lead dioxide (No. 62), Ga at the Pb position, site fraction 1/8 by r2SCAN+SOC (remark: doubtful: it includes the strain energy of another functional's geometry) => substitution energy E_sub -0.38 eV
BaCaC₂O₆(010) slab (No. 11), film thickness 10.4 Å by r2SCAN => surface energy 0.85 J m⁻²
NbNi₃ (No. 194) by r2SCAN => atomic volume 12.0 A^3/atom; vs experiment: NbNi3 (Pmmn): volume 12.44 Å³/atom (diffraction)
Ag4ZnCdAl2Te8 (C2) by PBEsol => heat of formation -0.21 eV/atom
VSnO₄(110) slab (No. 109), film thickness 6.9 Å by HSE06 => E_vac − E_VBM 6.68 eV
Pt₅Au(110) slab (No. 123), film thickness 7.9 Å by EAM (force field) => surface energy 1.39 J m⁻²
kappa-Zr₉Mo₄O₃, Ta at the Zr position (14-fold site), site fraction 1/18 by HSE06 => substitution energy E_sub 0.70 eV
MnPdCu4 (F-43m), neutral Cu vacancy, 24-atom cell by r2SCAN => mean radial displacement of the defect's first coordination shell (positive outward) -0.128 angstrom, maximum host-atom displacement 0.154 angstrom
Ba₂Au₅Sb₂As (No. 115) by MS0 => calculated band gap Eg 0.00 eV
Ba₅V₅O₁₄ (No. 164), Y at the vanadium position (site 1 of 3), site fraction 1/5 by PBEsol+SOC => N(E) within ~0.4 eV of EF 0.262 states/eV per atom, net magnetic moment of the simulation cell (spin only) 5.003 Bohr magnetons, largest local magnetic moment (spin contribution) 1.725 Bohr magnetons, magnitude of the largest atomic orbital magnetic moment 0.042 Bohr magnetons
Ba₂WO₅ (No. 62), Mg at the W position, site fraction 1/4 by vdW-DF2 => calculated largest gap near EF 1.644 eV, calculated energy gap between occupied and unoccupied states 0.000 eV; vs experiment: undoped Ba2WO5 (Pnma): band gap 3.9 eV (powder, UV-vis diffuse reflectance)
Sr₂PtIn₆(0001) slab (No. 164), film thickness 12.6 Å by SCAN+rVV10 (remark: doubtful: it includes the strain energy of another functional's geometry) => surface energy 0.91 J m⁻²
SrMg₃Cu(001) slab (No. 11), film thickness 13.7 Å by HISS => N(E) within ~0.2 eV of EF 0.555 states/eV per atom
silver astatide(110) slab (No. 216), film thickness 9.4 Å by r2SCAN => average nearest-neighbor distance 2.879 angstrom, separation of the film's two opposite outermost atomic planes 7.505 angstrom, minimum atomic pair distance r_min 2.871 angstrom
Ti₄P₃ (No. 220), neutral vacant P site, P-rich limit, 28-atom supercell by r2SCAN+rVV10 => formation energy 3.08 eV
Cd₂HgS₃(11-20) slab (No. 156), film thickness 8.3 Å by r2SCAN => average nearest-neighbor distance 2.486 angstrom, separation of the film's two opposite outermost atomic planes 6.762 angstrom, minimum atomic pair distance r_min 2.471 angstrom
MgZrIrAl (No. 216) by SOGGA11-X => calculated largest gap near EF 2.855 eV, calculated energy gap between occupied and unoccupied states 2.855 eV
Ca₂HgSn(110) slab (No. 225), film thickness 16.0 Å by r2SCAN+SOC => surface energy 0.67 J m⁻²
Y₇CoI₁₂ (No. 148) by MACE-MPA-0 (machine-learned potential) => incompressibility 14 GPa
VSn₂O₆ (No. 12) by HSE06 => harmonic mean of the directional hole effective masses 1.671 m0, largest local magnetic moment (spin contribution) 0.874 Bohr magnetons, excess enthalpy over a mechanical mixture of C2/m SnO₂ and C2/m VO₂ 13.94 meV atom⁻¹
VCr(001) slab (No. 74), film thickness 8.3 Å by PBEsol => calculated band gap Eg 0.00 eV
Ca₄BiTe₂Br (No. 139), Se at the Te position, site fraction 1/10 by r2SCAN => substitution energy E_sub -0.62 eV
LaAgZn₂ (No. 225), neutral vacant La site, periodic cell with 32 atoms by r2SCAN+rVV10+SOC => N(E) within ~0.4 eV of EF 0.537 states/eV per atom
MgGeP2 (I-42d), Cu substituting for Mg, 1 in 10 by SevenNet-l3i5 (machine-learned potential) => substitution energy E_sub 1.14 eV